Calculated properties

Task: estimate the DFT (PBE) result for Mg2Co2Cd3 (space group P63/mmc).
Answer: maximum local spin moment 1.540 Bohr magnetons

When HfO2 (P21/c) is measured, the smallest direct gap is 5.61 eV (monoclinic, powder, 300 K, diffuse reflectance).
Task: estimate the DFT (PBE) result for monoclinic HfO2.
Answer: calculated Eg^dir 4.244 eV

Task: estimate the r2SCAN meta-GGA result for trigonal Au3In4Sn2 (space group #164) (P-3m1 order with 67% unlike pairs).
Answer: enthalpy of formation -0.2 eV atom⁻¹

Task: estimate the r2SCAN meta-GGA result for cubic ordered Si0.625Ge0.375 (space group #215).
Answer: calculated energy gap 0.7 eV

Task: estimate the DFT (PBE) result for tetragonal ordered Hf0.25Zr0.75O2 (space group #115) (-1.5% biaxial strain in the (001) plane).
Answer: electron effective mass 0.95 m_e

Task: estimate the rigid-ion Morse (force field) result for trigonal TiSiO4 (space group #164) (remark: without LO-TO splitting).
Answer: highest Γ-point phonon frequency 1113 cm^-1

In the lab, BP (F-43m) shows a shear modulus of 136 GPa, a Young's modulus of 362 GPa (polycrystal, nanoindentation), a C11 of 315 GPa (293 K), a C12 of 100 GPa (293 K) and a C44 of 160 GPa (293 K).
Q: What does DFT-LDA give for zinc-blende BP (space group F-43m)?
A: The G_VRH is 167.9 GPa, the Young's modulus E in the Hill approximation is 381.3 GPa, the elastic stiffness constant C11 is 355.9 GPa, the elastic stiffness constant C12 is 83.85 GPa and the elastic stiffness constant C44 is 193.2 GPa.

Q: What does DFT-LDA give for sulvanite-type Cu3NbS4?
A: The G_VRH is 30.51 GPa, the Young's modulus E in the Hill approximation is 76.37 GPa, the elastic stiffness constant C11 is 117.8 GPa, the elastic stiffness constant C12 is 17.92 GPa and the elastic stiffness constant C44 is 21.69 GPa.

Experimentally, unstrained Na2MoO4 (Fd-3m) has an optical gap of 4.57 eV (absorption edge from [F(R)hv]^2 plot, UV-Vis diffuse reflectance).
Q: What does SCAN give for spinel Na2MoO4 (+2% biaxial strain in the (001) plane)?
A: The calculated energy gap is 4.8 eV.

Q: What does DFT-LDA give for cubic Ti3NiSi8 (space group #221)?
A: The enthalpy of formation is -0.2 eV atom⁻¹.

In experiments on InN (wurtzite, P63mc), the formation enthalpy is -4.6 kcal/mol (298 K).
Task: estimate the DFT (PBE) result for zinc-blende InN.
Answer: enthalpy of formation 0.1 eV atom⁻¹

Q: What does DFT-LDA give for monoclinic Ag2HgSiO4 (space group #7) (+1.6% uniaxial strain along [010]) (remark: doubtful: the gap is so narrow that the bands may be crossed or inverted)?
A: The calculated Eg^dir is 0.078 eV.